{"compound": "MgSrBa₂S₄", "space_group": "P2/m", "method": "MACE-MPA-0 (machine-learned potential)", "remark": "without LO-TO splitting", "top zone-centre optical mode [cm⁻¹]": 252}
{"compound": "AlAg₅", "space_group": "P4/mmm", "system": "-0.75% uniaxial deformation along [100]", "method": "HSE06", "remark": "without LO-TO splitting", "top zone-centre optical mode [cm⁻¹]": 232}
{"compound": "HgCd₄SeTe₄", "space_group": "I-4m2", "method": "HISS", "remark": "without LO-TO splitting", "top zone-centre optical mode [cm⁻¹]": 175}
{"compound": "Ca₂SrBaSb₂O", "space_group": "I4mm", "system": "under biaxial strain of -2.4% in the (001) plane", "method": "PBEsol0", "remark": "without LO-TO splitting", "top zone-centre optical mode [cm⁻¹]": 318}
{"compound": "CoZnP₂O₇", "space_group": "P1", "method": "PBEsol", "remark": "without LO-TO splitting", "top zone-centre optical mode [cm⁻¹]": 1102}
{"compound": "CaRaSe₂", "space_group": "R-3m", "method": "PET-MAD-S 1.6 (machine-learned potential)", "remark": "without LO-TO splitting", "top zone-centre optical mode [cm⁻¹]": 216}
{"compound": "IrFrF₆", "space_group": "R-3", "method": "PBEsol", "remark": "without LO-TO splitting", "top zone-centre optical mode [cm⁻¹]": 644}
{"compound": "Cs4H4TeS3", "space_group": "Cm", "method": "MACE-MPA-0+D3(BJ) (machine-learned potential)", "remark": "without LO-TO splitting", "top zone-centre optical mode [cm⁻¹]": 4162}
{"compound": "CuPdRhTi", "space_group": "Pmmm", "method": "PBEsol", "remark": "without LO-TO splitting", "top zone-centre optical mode [cm⁻¹]": 243}
{"compound": "orthorhombic calcium metagermanate perovskite", "method": "r2SCAN", "remark": "without LO-TO splitting", "top zone-centre optical mode [cm⁻¹]": 794}
{"compound": "Pb3SnTe4", "space_group": "R-3m", "method": "PET-OMAD-S (machine-learned potential)", "remark": "without LO-TO splitting", "top zone-centre optical mode [cm⁻¹]": 128, "measured": "Sn0.25Pb0.75Te (alloy, Fm-3m): highest zone-centre phonon 35.7 cm⁻¹ (film, 300 K, infrared reflectivity)"}
{"compound": "AlGaPN", "space_group": "P3m1", "method": "r2SCAN", "remark": "without LO-TO splitting", "top zone-centre optical mode [cm⁻¹]": 675}
{"compound": "Ta2CrCo", "space_group": "Fm-3m", "method": "HSE06", "remark": "without LO-TO splitting", "top zone-centre optical mode [cm⁻¹]": 278}
{"compound": "AgYAs", "space_group": "P-6m2", "method": "PBEsol", "remark": "without LO-TO splitting", "top zone-centre optical mode [cm⁻¹]": 234}
{"compound": "Sb₃AlAs₄", "space_group": "P3m1", "system": "keeping the In₃AlAs₄ lattice", "method": "PET-OMAD-S (machine-learned potential)", "remark": "without LO-TO splitting", "top zone-centre optical mode [cm⁻¹]": 319}
{"compound": "rock-salt BaO", "space_group": "Fm-3m", "method": "LDA", "remark": "without LO-TO splitting", "top zone-centre optical mode [cm⁻¹]": 87, "measured": "highest zone-centre phonon 146 cm⁻¹ (infrared TO mode)"}